According to GGA-PBEsol, GaGe2Sb (I-42d) (at a pressure of 6 GPa) (remark: doubtful: the gap is so narrow that the bands may be crossed or inverted) has a calculated band gap Eg of 0.07 eV.
At the HISS level, Fe2Y3Zn (P4/mmm) shows a calculated band gap Eg of 0.00 eV.
At the GGA-PBEsol level, Co2NiP6Si3 (C2) (+2.4% biaxial (010) strain at constant perpendicular cell length) shows a calculated band gap Eg of 0.00 eV.
According to PBEsol+DMFT, SeV (P-6m2) (keeping the TiSe lattice) has a calculated band gap Eg of 0.00 eV.
At the HSE06 hybrid DFT level, Ni3PtSb4Sc4 (P-43m) (remark: doubtful: the gap is so narrow that the bands may be crossed or inverted) shows a calculated band gap Eg of 0.11 eV.
According to rev-vdW-DF2, AuSr4Zn (P4/mmm) has a calculated band gap Eg of 0.00 eV.
At the TM level, SiTaZr (I4/mmm) shows a calculated band gap Eg of 0.00 eV.
At the HSE06 hybrid DFT level, NO2TaZn (I4/mcm) shows a calculated band gap Eg of 1.31 eV.
At the HSE06 hybrid DFT level, CdMg2S5Zn2 (I-4m2) ((001) in-plane biaxial strain of +1.5%) shows a calculated band gap Eg of 3.32 eV.
At the HSE06 hybrid DFT level, AlBi4In3 (R3m) shows a calculated band gap Eg of 0.00 eV.
At the DD-r2SCANH level, CdPb4S3Se2 (I4mm) (keeping the Pb4MgS3Se2 lattice) shows a calculated band gap Eg of 0.78 eV.
According to DFT-LDA, CoPt (P4/nmm) (keeping the RuPt lattice) has a calculated band gap Eg of 0.00 eV. When unstrained CoPt (phase not stated) is measured, the band gap is 0 eV (metallic, no gap).
According to r2SCAN+D4, AuO (P4_2/mmc) has a calculated band gap Eg of 0.00 eV.
According to HSE06 hybrid DFT, P4Th3 (R-3m) has a calculated band gap Eg of 0.16 eV. When P4Th3 (I-43d) is measured, the band gap is 0.44 eV (experimental value quoted from Schoenes et al.).
According to N12, Ag2ZnSnS4 (Pc) has a calculated band gap Eg of 1.00 eV.
According to r2SCAN+rVV10, GeInSbSe (P3m1) has a calculated band gap Eg of 0.41 eV.
According to r2SCAN meta-GGA, HfTiZn2 (P4mm) has a calculated band gap Eg of 0.00 eV.
At the r2SCAN+D3(BJ) level, BeGe2P4Pb (I-4) shows a calculated band gap Eg of 0.00 eV.
According to DFT-LDA, gamma-InSe (R3m) (-0.8% uniaxial strain along [11-20]) has a calculated band gap Eg of 0.23 eV. Measurements on unstrained InSe (rhombohedral, R3m) find a band gap of 1.32 eV (indirect).
At the GGA-PBEsol level, Co2FeHf3Pt6 (C2/m) (remark: doubtful: it relaxed to a cell whose proportions differ from the given one's by over 8%) shows a calculated band gap Eg of 0.00 eV.
At the r2SCAN meta-GGA level, CdF6K2 (Fm-3m) (remark: doubtful: a missing or small moment may come from starting with too little spin, or none) shows a calculated band gap Eg of 0.00 eV.
At the B3LYP level, Cu3S3SeV (R3m) (under uniaxial strain of +1.5% in the [11-20] direction) shows a calculated band gap Eg of 2.23 eV.
At the HISS level, PdScSi (P6_3/mmc) (keeping the LaPdSi lattice) shows a calculated band gap Eg of 0.00 eV. Measurements on unstrained PdScSi (Pnma) find a band gap of 0 eV (a metal, no gap).
According to rev-vdW-DF2, I6InNa2Sb (R3) has a calculated band gap Eg of 1.29 eV.